HfSiC₂ in No. 156 was studied in PET-OMAD-S (machine-learned potential), where its atomic volume equals 13 A^3/atom. Sn₃Si₅ in No. 121 was studied in GFN1-xTB (tight binding), where its atomic volume equals 18 A^3/atom. As measured, RbBr (Fm-3m) has a volume of 40.65 Å³/atom (diffraction). B2 RbBr was studied in DFT-PBEsol, where its atomic volume equals 34 A^3/atom. Al₂NP in No. 156 was studied in PET-OMat-S (machine-learned potential), where its atomic volume equals 15 A^3/atom. Al₂PAs in No. 31 was studied in DFT-r2SCAN, where its atomic volume equals 22 A^3/atom. Within PET-OMat-S (machine-learned potential), In3Ga2Al3PN7 in Cm is found to have an atomic volume of 14 A^3/atom. LaFe₂AsN in No. 63 was studied in PET-OMat-S (machine-learned potential), where its atomic volume equals 15 A^3/atom. Within MACE-MPA-0 (machine-learned potential), CdScInSe₄ in No. 16 is found to have an atomic volume of 31 A^3/atom. GeCSi₃ in No. 8 was studied in DFT-PBE, where its atomic volume equals 17 A^3/atom. Within PET-OMat-S (machine-learned potential), TaNbN₂ in No. 25 is found to have an atomic volume of 11 A^3/atom. Within DFT-r2SCAN, In₂Ga₃PAs₄ in No. 160 is found to have an atomic volume of 24 A^3/atom. GaSc₂AlO₆ in No. 146 was studied in DFT-PBEsol, where its atomic volume equals 10 A^3/atom. WMoSe₄ in No. 59 was studied in DFT (LDA), where its atomic volume equals 20 A^3/atom. AlGaSb₂ in No. 115 was studied in DFT-PBEsol, where its atomic volume equals 29 A^3/atom. Zr₅ScGaTe₂ in No. 38 was studied in DFT-PBEsol, where its atomic volume equals 21 A^3/atom. Within MACE-MPA-0 (machine-learned potential), W₂FeB₂ in No. 71 is found to have an atomic volume of 10 A^3/atom. When Ru2P (Pnma) is measured, the volume is 13.09 Å³/atom (diffraction). Ru₂P in No. 225 was studied in DFT-r2SCAN, where its atomic volume equals 14 A^3/atom. CoCu in No. 194 was studied in DFT-PBE, where its atomic volume equals 11 A^3/atom. Within DFT-PBE, Al₃GaO₆ in No. 8 is found to have an atomic volume of 10 A^3/atom. Within AM05, Zr₂TiMoSi₈ in No. 3 is found to have an atomic volume of 15 A^3/atom. Within SevenNet-l3i5 (machine-learned potential), Ni2Cu3 in C2/m is found to have an atomic volume of 11 A^3/atom. Within DFT-PBEsol, AgCu₂Al₃O₆ in No. 12 is found to have an atomic volume of 10 A^3/atom. Ga₄As₃P in No. 215 was studied in GFN1-xTB (tight binding), where its atomic volume equals 24 A^3/atom. KRb₅F₆ in No. 12 was studied in DFT-PBEsol, where its atomic volume equals 22 A^3/atom. TiWO₅ in No. 31 was studied in DFT-PBEsol, where its atomic volume equals 13 A^3/atom. Experimentally, ZrSi2 (Cmcm) has a volume of 16.71 Å³/atom (diffraction). Within DFT-PBE, ZrSi2 in Cmcm is found to have an atomic volume of 17 A^3/atom. Within revTPSS, Al₂In₂P₃As in No. 38 is found to have an atomic volume of 24 A^3/atom. Experimentally, K (Im-3m) has a volume of 71.77 Å³/atom (66 K, diffraction). K in Fm-3m was studied in DFT-r2SCAN, where its atomic volume equals 76 A^3/atom. SnGeSi in P3m1 was studied in DFT-PBEsol, where its atomic volume equals 26 A^3/atom. Within PET-OMat-S (machine-learned potential), Ba₄Si₅Ge₃ in No. 5 is found to have an atomic volume of 27 A^3/atom. As measured, AlFe (Pm-3m) has a volume of 12.32 Å³/atom (diffraction). AlFe in No. 221 was studied in DFT-PBEsol, where its atomic volume equals 12 A^3/atom. Within rev-vdW-DF2, BaSnPCl in No. 160 is found to have an atomic volume of 32 A^3/atom.